Computed values

| compound | space group | case | experiment | method | remark | result |
|---|---|---|---|---|---|---|
| SnSiO4 | Pc | neutral O self-interstitial, simulation box of 24 atoms | - | DFT (r2SCAN) | doubtful | largest displacement magnitude among host-lattice atoms 0.763 Å |
| NaLiTaNbO6 | R3 | - | - | DFT (PBE) | - | theoretical largest gap near EF 3.252 eV; theoretical energy gap between occupied and unoccupied states 3.252 eV |
| MgNi2Sn | Fm-3m | (110) surface, 6.6 Å film | - | revPBE | - | near-Fermi-level density of states (DOS, window half-width ≈ 0.2 eV) 0.627 states/eV per atom |
| AgAl3 | Cmmm | neutral Ag-on-Al antisite (next to 4 Ag and 8 Al), simulation box of 32 atoms | - | SCAN | - | near-Fermi-level density of states (DOS, window half-width ≈ 0.4 eV) 0.342 states/eV per atom |
| B2NP | R3m | - | - | DFT (r2SCAN) | - | directional harmonic mean hole mass ⟨1/mh*⟩⁻¹ 0.282 m₀ |
| BiSbSeTe2 | R3m | - | - | PBE+D3 | - | elastic stiffness coefficient c33 51.89 GPa; elastic stiffness coefficient c44 35.01 GPa |
| InAlP2 | P3m1 | Zn on the Al site, dopant: Zn, 11.1% | Al0.5In0.5P (alloy, F-43m): smallest direct gap = 2.69 eV (film, 5 K) | DFT (PBE) | - | theoretical largest gap near EF 1.354 eV; theoretical energy gap between occupied and unoccupied states 0.000 eV |
| Ba2LaNbO6 | C2/m | Cl on the O site (5-fold site), dopant: Cl, 16.7% | - | PBEsol0 | doubtful: the moment doesn't fit the electron count, so bands are partly filled on this k-mesh | theoretical largest gap near EF 3.581 eV; theoretical energy gap between occupied and unoccupied states 0.000 eV; net spin magnetic moment per cell 0.629 μB; maximum local spin moment 0.453 μB |
| Hf2ZrS5Se | P3m1 | Cl substituting for Se, 1 in 4 | - | r²SCAN+D3(BJ) | doubtful | net spin magnetic moment per cell 0.323 μB; maximum local spin moment 0.028 μB |
| AgCuAl2 | P4mm | (110) face, 8.0 Å slab | - | DFT-LDA | - | specific surface energy 1.26 J m-2 |
| Pd2Te2SeS | P3m1 | - | - | PBE+D3(BJ) | - | lattice parameter a 3.869 Å; cell length c 19.18 Å |
| TiSi3O8 | C2/m | - | - | LAK | - | theoretical largest gap near EF 2.404 eV; theoretical energy gap between occupied and unoccupied states 2.404 eV |
| Si2GeSn | P3m1 | (11-20) face, 4.1 Å layer with hydrogen surface passivation | - | DFT (PBE) | - | CBM depth below vacuum 2.79 eV |
| Ge2Si5C | I-4 | (100) face, 13.2 Å slab | - | HSE06@PBE | - | theoretical lowest direct bandgap 0.927 eV |
| W3MoSi8 | P2/m | - | - | PET-OMat-S (machine-learned potential) | - | E_f -0.37 eV/atom |
| GeSi3 | Pmma | (110) face, 6.9 Å layer with hydrogen surface passivation | - | DFT (PBEsol) | - | CBM depth below vacuum 3.64 eV |
| β-MoSi2 | - | (0001) face, 8.8 Å slab | - | DFT-LDA | - | specific surface energy 2.37 J m-2 |
| MgZnO2 | Cm | neutral Mg monovacancy (site 3 of 4), simulation box of 32 atoms | - | DFT (PBE) | - | net spin magnetic moment per cell 2 μB; maximum local spin moment 0.381 μB |
| ZrGe3O8 | P2/m | - | - | DFT (PBE) | - | average volume per atom 10.7 Å³/atom |
| GaAlNAs | R3m | - | - | MACE-MPA-0 (machine-learned potential) | - | E_f -0.34 eV/atom |
| WP | P-6m2 | neutral P interstitial, 36-atom cell, P-rich | - | DFT (PBE) | doubtful: it includes the strain energy of another functional's geometry | E_f 6.01 eV |
| BiSeI | Pnma | - | BiSeI (Pnma): smallest direct gap = 1.39 eV (film, room-temperature photoluminescence peak) | PBE+D3(BJ) | - | theoretical lowest direct bandgap 1.608 eV |
| HfTiN2 | C2 | neutral Ti monovacancy (site 1 of 3), simulation box of 36 atoms | - | DFT (PBE) | - | near-Fermi-level density of states (DOS, window half-width ≈ 0.4 eV) 0.352 states/eV per atom |
| TiP-type HfP | P6_3/mmc | - | - | DFT (PBEsol) | - | E_f -1.37 eV/atom |